DFT results

strontium pyrotantalate [Cmc21], (001) biaxial strain, ε = +2%
functional: DFT-PBEsol
calculated minimum direct energy gap: 2.773 eV
lab value: unstrained Sr2Ta2O7 (Cmcm): band gap = 4.6 eV (powder)

rubidium indium bismuth chloride (Rb2InBiCl6) [R3], with the lattice vectors of K2InBiCl6
functional: DD-r²SCANH
calculated minimum direct energy gap: 3.524 eV

C12H14Cl2N2O8 [P-1], at 3 GPa
functional: evGW@r²SCAN
calculated minimum direct energy gap: 6.946 eV

cadmium mercury zinc telluride (CdHg2ZnTe4) [I-4], (001) biaxial strain, ε = +0.8%
functional: DFT-HSE06
cell parameter a: 6.504 Å
lattice parameter c: 12.79 Å
mass density: 6.684 g cm⁻³
mean nearest-neighbour distance: 2.741 Å
shortest center-to-vertex distance in the Cd coordination polyhedron: 2.839 Å
longest Cd–X distance (X = first-shell neighbor): 2.839 Å

gallium monophosphide [R-3m], strained +4.5% in shear between [11-20] and [1-100]
functional: DFT (LDA)
strain energy per atom: 7.188 meV/atom
shear stress τ: 2.584 GPa

iron zirconium fluoride (FeZrF6) [P4/mmm], ordering with P4/mmm symmetry, 33% of pairs unlike
functional: v2-sregTM
mean density of states in a window of roughly ±0.4 eV centred on E_F: 0.366 states/eV per atom
spin polarisation near the Fermi level: -76.42 %
highest spin moment of any atom: 3.899 μ_B

lithium strontium silver phosphide (LiSr2AgP2) [P-6m2], with the lattice vectors of LiBa2AgP2
functional: DFT-HSE06
calculated minimum direct energy gap: 0.901 eV

K2NiF4-type calcium orthosilicate, at 16 GPa
functional: DFT-PBEsol
orientationally averaged effective hole mass (harmonic average): 1.025 m0

molybdenum iron boride (MoFe2B4) [Immm]
functional: DFT-PBEsol
magnetic moment: 0.20 μB/atom

half-Heusler TiPtGe [F-43m]
functional: DFT-HSE06
calculated energy band gap: 1.65 eV

Fe3Mo [Pm-3n]
functional: DFT-r2SCAN
remark: doubtful
elastic tensor component C44: 60.20 GPa
highest spin moment of any atom: 2.455 μ_B
Voigt-Reuss-Hill Poisson ratio ν_VRH: 0.298
aggregate compressional wave velocity V_P: 6.110 km/s
S-wave velocity of the polycrystalline material: 3.276 km/s
θ_D from the mean sound velocity: 467.3 K

magnesium lead hydride (Mg3PbH2) [Cmcm]
functional: DFT-PBEsol
formation enthalpy: -0.14 eV per atom

niobium cobalt ruthenium silicide (Nb3Co2RuSi3) [P3m1]
functional: SevenNet-l3i5 (machine-learned potential)
Voigt–Reuss–Hill shear modulus: 27.83 GPa
Young's modulus (Voigt–Reuss–Hill average): 79.36 GPa
elastic tensor component C11: 193.7 GPa
elastic tensor component C12: 171.4 GPa
elastic tensor component C13: 161.0 GPa
elastic tensor component C33: 234.7 GPa

Pt2SbN3 [P21]
functional: PET-MAD-S 1.6 (machine-learned potential)
remark: doubtful: it relaxed to a cell whose proportions differ from the given one's by over 8%
formation enthalpy: 0.44 eV per atom

Cd5ZnS2Te4 [Cm]
functional: DFT-HSE06
calculated energy band gap: 1.39 eV

NaLaTi2O6 [P4/mmm]
functional: AM05
remark: doubtful
CBM effective mass: 0.59 m0

intermetallic V2Cr2Al5 [Immm], (001) biaxial strain, ε = -1%
functional: optPBE-vdW
magnetic moment: 0.19 μB/atom

Ge4SeTe3 [Cm]
functional: DFT-HSE06
V/N: 26.4 Å^3/atom

Hf5SSe9 [P3m1]
functional: HSE06+D3(BJ)
calculated minimum direct energy gap: 2.047 eV

Ta2MoS2Se4 [P3m1]
functional: r²SCAN+rVV10
formation enthalpy: -0.91 eV per atom

iron gallium germanide (Fe6GaGe) [P-6m2], (0001) biaxial strain, ε = -3%
functional: DFT-r2SCAN
out-of-plane strain normal to (0001): 1.542 %

intermetallic NbMnPd6 [P4/mmm], at 10 GPa
functional: DFT-PBEsol
mean density of states in a window of roughly ±0.2 eV centred on E_F: 0.333 states/eV per atom
spin polarisation near the Fermi level: 30.95 %
Voigt–Reuss–Hill shear modulus: 106.7 GPa
Young's modulus (Voigt–Reuss–Hill average): 280.3 GPa
elastic tensor component C11: 344.1 GPa
elastic tensor component C12: 208.5 GPa

antiperovskite Sc3InN
functional: MACE-MPA-0 (machine-learned potential)
V/N: 17.9 Å^3/atom
lab value: volume = 17.60 Å³/atom (diffraction)

intermetallic Rh5Co [P-3m1]
functional: BEEF-vdW
magnetic moment: 0.33 μB/atom